SiC3 (Pnma)
functional: r2SCAN meta-GGA
heat of formation: 0.6 eV atom⁻¹

AuRhO2 (No. 166)
functional: r2SCAN meta-GGA
heat of formation: -0.7 eV atom⁻¹

KBaBiCdO6 (F-43m)
functional: r²SCAN+rVV10
heat of formation: -1.4 eV atom⁻¹

CaPo (Fm-3m)
functional: HSE06 hybrid DFT
heat of formation: -1.6 eV atom⁻¹

Sc3P2S (No. 71)
functional: r2SCAN meta-GGA
heat of formation: -1.9 eV atom⁻¹

Ir3Sn2Sb (No. 189)
functional: r2SCAN meta-GGA
heat of formation: -0.2 eV atom⁻¹

BaPt3Zn2 (No. 191)
functional: r2SCAN meta-GGA
heat of formation: -0.8 eV atom⁻¹

CoCuAl3 (P3m1)
functional: r2SCAN meta-GGA
heat of formation: -0.4 eV atom⁻¹

cubic PbZrO3 (Pm-3m)
functional: r²SCANh
heat of formation: -2.7 eV atom⁻¹

WMo (No. 227)
functional: r2SCAN meta-GGA
heat of formation: 0.0 eV atom⁻¹

SrTi3O7 (No. 11)
functional: HSE06 hybrid DFT
heat of formation: -3.2 eV atom⁻¹

Hf3ZrN4 (No. 221)
functional: r2SCAN meta-GGA
heat of formation: -1.9 eV atom⁻¹

BaSnO2S (No. 123)
functional: r²SCAN+rVV10
heat of formation: -1.9 eV atom⁻¹

Gd3ScO (Pm-3m)
functional: r2SCAN meta-GGA
heat of formation: -1.2 eV atom⁻¹

dititanium nitride (No. 166)
functional: r²SCAN+D3
heat of formation: -1.4 eV atom⁻¹
lab value: Ti2N (P42/mnm): formation enthalpy -397.4 kJ/mol (handbook value quoted as experimental)

CaCrP2O7 (No. 14)
functional: r²SCAN+U
heat of formation: -2.7 eV atom⁻¹

aluminum antimonide (No. 223)
functional: r²SCAN+rVV10
heat of formation: 0.0 eV atom⁻¹
lab value: AlSb (F-43m): formation enthalpy -50.2 kJ/mol

indium(III) selenide (No. 7)
functional: r2SCAN meta-GGA
heat of formation: -0.7 eV atom⁻¹
lab value: In2Se3 (hexagonal): formation enthalpy -326 kJ/mol

Ba5Au(PO4)3 (No. 176)
functional: r2SCAN meta-GGA
heat of formation: -3.0 eV atom⁻¹

brannerite-type zinc metavanadate
functional: r²SCAN+U
heat of formation: -2.2 eV atom⁻¹

ThW6S8 (No. 148)
functional: r2SCAN meta-GGA
heat of formation: -0.9 eV atom⁻¹

Fe2CoIr (No. 225)
functional: r2SCAN meta-GGA
heat of formation: -0.2 eV atom⁻¹

CaMnNCl (No. 59)
functional: r2SCAN meta-GGA
heat of formation: -1.5 eV atom⁻¹

LaMgAsO (No. 129)
functional: HSE06 hybrid DFT
heat of formation: -2.2 eV atom⁻¹

Zr7MnCo12CuSn7 (No. 216)
functional: DFT (PBEsol)
heat of formation: -0.4 eV atom⁻¹

silicon phosphide (No. 164)
functional: r2SCAN meta-GGA
heat of formation: -0.2 eV atom⁻¹
lab value: SiP (Cmc21): formation enthalpy -61.9 kJ/mol (298 K)

Mg14Ti7O12N9 (P-3m1)
functional: DFT (PBEsol)
heat of formation: -2.3 eV atom⁻¹

K8Bi3Ta5O24 (No. 221)
functional: r2SCAN meta-GGA
heat of formation: -2.3 eV atom⁻¹

FePdPtScO6 (No. 66)
functional: r²SCAN+U
heat of formation: -1.7 eV atom⁻¹

RbCdCl3 (Pnma)
functional: r²SCAN+rVV10
heat of formation: -1.8 eV atom⁻¹
lab value: formation enthalpy -856.3 kJ/mol, or -1.775 eV per atom (by solution calorimetry)

InGaP2 (No. 156)
functional: r2SCAN meta-GGA
heat of formation: -0.4 eV atom⁻¹

Ru2Ir3 (No. 166)
functional: r2SCAN meta-GGA
heat of formation: 0.0 eV atom⁻¹